Computed values

* In3Ga2As2Sb3 (Cm), -0.75% uniaxial strain along [100]: DFT (PBEsol) volume 29.3 Å3/atom
* CuPt-ordered AlGaAs2 (R3m): RPBE volume 24.6 Å3/atom
* hexagonal WO3 (P6/mmm), at 10 GPa: DFT (PBE) volume 14.6 Å3/atom [observed: WO3 (P6/mmm) at ambient pressure: volume 14.99 Å³/atom (diffraction)]
* Ga4Al2N3As3 (P3m1), -2% biaxial strain in the (0001) plane: DFT (r2SCAN) volume 15.9 Å3/atom
* Au4SnSb (R3), at 8 GPa: DFT (PBE) volume 19.7 Å3/atom
* SrHfSb2Te2 (P4mm), -1.5% biaxial strain in the (100) plane: PET-OMAD-S+D3(BJ) (machine-learned potential) volume 25.8 Å3/atom
* NaCl-type CeTe: DFT (PBEsol) volume 30.3 Å3/atom [observed: volume 31.95 Å³/atom (diffraction)]
* InAlN2 (P3m1): DFT (PBE) volume 13.3 Å3/atom